First-principles data

As1 Te2 Tl1 (space group P2/c) by r²SCAN → ρ 6.94 g/cm³, energy above the lowest-energy combination of other phases 23 meV/atom, cohesive energy 2.50 eV per atom
PrB6 (space group Pm-3m) by r²SCAN → formation energy per atom -0.6 eV per atom
C2 O2 Tl1 (space group C2/m) by r²SCAN (remark: without LO-TO splitting) → maximum zone-center phonon frequency (no LO-TO splitting) 1790 cm⁻¹
La1 P12 Ru4 (space group Im-3) by PBEsol, quasi-harmonic to first order → average linear thermal expansion coefficient at 300 K (PBEsol) 6.3 ×10⁻⁶ K⁻¹, average linear thermal expansion coefficient from 300 to 1000 K calculated with PBEsol 7.2 ×10⁻⁶ K⁻¹, mode-averaged Grüneisen parameter at 300 K calculated with the PBEsol functional 1.43, isochoric thermal pressure coefficient at 300 K calculated with the PBEsol functional 3.30 MPa/K
Li2 Sn1 Te2 (space group P-3m1) by r2SCAN+rVV10 → average volume per atom 27 Å3/atom
LiZnP (space group F-43m) by HSE06 → formation energy per atom -0.6 eV per atom
Li1 Pd2 Sn1 (space group Fm-3m) by r²SCAN → formation energy per atom -0.6 eV per atom
epsilon-Ti₂N by PBEsol with the coupling to phonons → electronic specific heat coefficient γ 4.33 mJ/(mol K²)
Pt2ZnAl2Si (space group P-4m2) by r²SCAN → ρ 8.91 g/cm³, cohesive energy 4.86 eV per atom, density of states at the Fermi energy 0.366 per eV per atom
Se2 Th1 (space group Amm2) by r2SCAN, of the electrons alone, at long wavelengths → index of refraction 3.166, double refraction 0.043
La1 Mg3 N3 (space group P6₃/m) by HSE06 → calculated energy gap 2.1 eV
Ag1 Br6 Cs2 Sb1 (space group P-3m1) by DD-r2SCANH with spin-orbit coupling → DD-r²SCANH direct–fundamental gap difference Eg,dir − Eg 0.47 eV
C15 LaNi2 (space group Fd-3m) by r2SCAN+rVV10 → average volume per atom 16 Å3/atom [measured: volume 16.80 Å³/atom (diffraction)]
La2 Se4 Sn1 (space group I2₁2₁2₁) by r2SCAN+rVV10 → net magnetization 0.0 Bohr magnetons per atom
antiperovskite Cr₃PtN by PBE → net magnetization 0.2 Bohr magnetons per atom
HfTi2B4 (space group Immm) by r²SCAN → average volume per atom 10 Å3/atom
ThAsF (space group P4/nmm) by r2SCAN with spin-orbit coupling → signed inversion gap at the r2SCAN level (positive if normal, negative if inverted) -0.03 eV
ThSc2W2Al18 (space group Fd-3m) by r²SCAN → ρ 4.99 g/cm³, energy above the lowest-energy combination of other phases 51 meV/atom, cohesive energy 4.39 eV per atom, density of states at the Fermi energy 0.48 per eV per atom
La1 Sb2 Te1 (space group Cmcm) by r²SCAN → formation energy per atom -0.9 eV per atom
Cr1 Li1 Ni2 O4 (space group Cmmm) by a learned potential, quasi-harmonic to first order, on a structure that the potential relaxed and DFT didn't → average linear thermal expansion coefficient at 300 K (machine-learning potential) 10.4 ×10⁻⁶ K⁻¹, MLIP-predicted mean CLTE, 300 K to 1000 K 12.3 ×10⁻⁶ K⁻¹, thermodynamic Grüneisen parameter at 300 K computed with a machine-learned interatomic potential 1.52, αV KT (300 K, ML potential) 5.44 MPa/K, linear thermal expansion coefficient along the a axis at 300 K from a machine-learning potential 9.9 ×10⁻⁶ K⁻¹, MLIP-predicted axial thermal expansion coefficient αb at 300 K 12.0 ×10⁻⁶ K⁻¹
YRhH4 (space group Cmcm) by PBEsol → formation energy per atom -0.6 eV per atom
Al3 Li2 Ni1 (space group P-3m1) by r²SCAN → average volume per atom 13 Å3/atom
Al2 Ir1 Pt4 Si1 (space group Pbam) by r²SCAN → net magnetization 0.0 Bohr magnetons per atom
Cs1 Mo1 Nb1 O6 (space group Imma) by HSE06 → net magnetization 0.0 Bohr magnetons per atom